As measured, HfO2 (P21/c) has a density of 10.108 g/cm³ (monoclinic, baddeleyite type, 298 K, X-ray density) and a = 5.117, b = 5.175, c = 5.291 Å (on the paper's own axes). monoclinic HfO2 [P21/c] was studied in DFT-PBE, where its calculated density equals 9.985 g/cm³, its mean nearest-neighbor separation equals 2.080 Å, its a equals 5.140 Å, its b-axis length equals 5.189 Å, its length of lattice vector c equals 5.325 Å and its ∠(a, c) of the conventional cell equals 99.69 deg.
CTiO4 [Cmmm, orthorhombic] was studied in DFT-PBEsol, where its calculated density equals 4.210 g/cm³, its mean nearest-neighbor separation equals 1.714 Å, its a equals 6.111 Å, its b-axis length equals 6.179 Å, its length of lattice vector c equals 2.588 Å and its average distance from the C site to its 6 nearest neighbors equals 1.679 Å.
Within DFT-PBEsol, BaMnPAs [I4/mmm] is found to have a calculated density of 5.587 g/cm³, a mean nearest-neighbor separation of 2.686 Å, an a of 3.920 Å, a length of lattice vector c of 23.07 Å and an average distance from the As site to its 4 nearest neighbors of 2.772 Å.
Within DFT-PBE, KBiO2 [R-3m, rhombohedral] is found to have a calculated density of 6.490 g/cm³, a mean nearest-neighbor separation of 2.542 Å, an a of 3.621 Å, a length of lattice vector c of 18.93 Å and an average distance from the K site to its 6 nearest neighbors of 2.803 Å.